- Ta2W in P-3m1, (10-11) surface, 9.2 Å film: r2SCAN+SOC work function 3.43 eV
- Ge₃MoNb₄(101) surface in I4/mcm, No. 140, 6.8 Å thick: SevenNet-0 (machine-learned potential) surface energy per unit area 1.66 J/m2
- BRh₃Sn in I4/mcm, No. 140, Sb substituting for Sn, site fraction 1/6: HSE06 density of states within about 0.4 eV of the Fermi energy 0.289 states/eV per atom
- ordered Mg₀.₅Cd₀.₅S in Pmc2₁, No. 26: LDA (VWN) theoretical energy gap 1.93 eV
- CaCu₃Ge₄O₁₂ in Im-3, No. 204: optB86b-vdW+U+SOC largest single-site spin moment (m_max) 0.723 Bohr magnetons, maximum magnitude of the site-projected orbital moment 0.152 Bohr magnetons; vs experimental value: ordered moment 1.1 μB (polycrystal, for Cu, 5 K, SQUID saturation magnetization per Cu)
- BaCrO₄ (barium chromate) in I4₁/amd, No. 141: vdW-DF3-opt2 theoretical energy gap 2.61 eV; vs experimental value: BaCrO4 (Pnma): band gap 2.63 eV (powder, UV-visible diffuse reflectance)
- Ir2CuZn5 in I4/mmm, neutral Ir-on-Cu antisite, 32-atom cell, from the pure elements: PBEsol (remark: doubtful) ΔEf 0.16 eV
- ordered Ge₀.₇₅Si₀.₂₅ in Pmc2₁, No. 26, neutral vacant Ge site (site 2 of 3), supercell of 32 atoms, under germanium-rich conditions: HSE06 (remark: doubtful: it includes the strain energy of another functional's geometry) ΔEf 3.33 eV
- MgNSc₂ in P6₃/mmc, No. 194: PBEsol density of states within about 0.2 eV of the Fermi energy 0.961 states/eV per atom
- PtSe₁₀Sn₄ in P-3m1, No. 164, neutral vacant Sn site (site 2 of 2), 45-atom supercell, referenced to the pure elements: rev-vdW-DF2 (remark: doubtful: it includes the strain energy of another functional's geometry) ΔEf 4.27 eV
- 211 MAX phase AlCNb₂, Au substituting for Nb, site fraction 1/16: PBEsol density of states within about 0.4 eV of the Fermi energy 0.387 states/eV per atom
- MnNbRuTi(110) surface in F-43m, No. 216, 6.5 Å thick: r2SCAN (remark: doubtful) work function 4.48 eV
- Ba₂NbO₆Ti in P4/mmm, No. 123, neutral vacant O site (next to 2 Ti), 30-atom supercell, referenced to the pure elements: r2SCAN ΔEf 6.54 eV
- AgC₂N₂H₄S in P-1, No. 2, neutral vacant H site (site 1 of 4), 60-atom supercell: LDA total magnetization of the cell 1 Bohr magnetons, largest single-site spin moment (m_max) 0.381 Bohr magnetons
- Ba₂Ni₂Rh(10-10) surface in R-3m, No. 166, 3.7 Å thick: r2SCAN (remark: doubtful: a label or description may not fit the structure that was computed) density of states within about 0.2 eV of the Fermi energy 0.915 states/eV per atom, spin polarization P close to the Fermi level -19.25 %, largest single-site spin moment (m_max) 0.757 Bohr magnetons
- tetragonal zircon BiVO4 in I41/amd, Ag substituting for V, 1 in 6: HSE06 (remark: doubtful) total magnetization of the cell 2 Bohr magnetons
- AgAu₂Ca₂In₃Y(010) surface in Amm2, No. 38, 20.3 Å thick: r2SCAN+SOC theoretical energy gap 0.00 eV
- CoIrRhRu₂ in C2/c, No. 15: PET-OMat-S (machine-learned potential) ΔEf 0.06 eV per atom
- W2Fe3Si in P63/mmc, (10-10) surface, 12.2 Å film: MACE-MPA-0 (machine-learned potential) surface energy per unit area 3.07 J/m2
- Au₃BiIn₄Sn in P3m1, No. 156, Zn substituting for In (site 4 of 4), site fraction 1/16: HSE06 density of states within about 0.4 eV of the Fermi energy 0.318 states/eV per atom
- AlN₃Sc₂ in I4/mmm, No. 139: HSE06 bulk modulus K 223 GPa
- AuCaGeLa in F-43m, No. 216, neutral Ge interstitial, 32-atom supercell: r2SCAN greatest distance moved by any host atom 0.970 Å
- Cu₅MgSc₄ in P4/mmm, No. 123, neutral vacant Sc site (site 1 of 2), 40-atom supercell, referenced to the pure elements: PBEsol (remark: doubtful) ΔEf 2.43 eV
- BiSbTe₃ in R3m, No. 160, isolated sheet, layer number N = 1: r2SCAN+D3(BJ) energy of cleavage 0.33 J/m2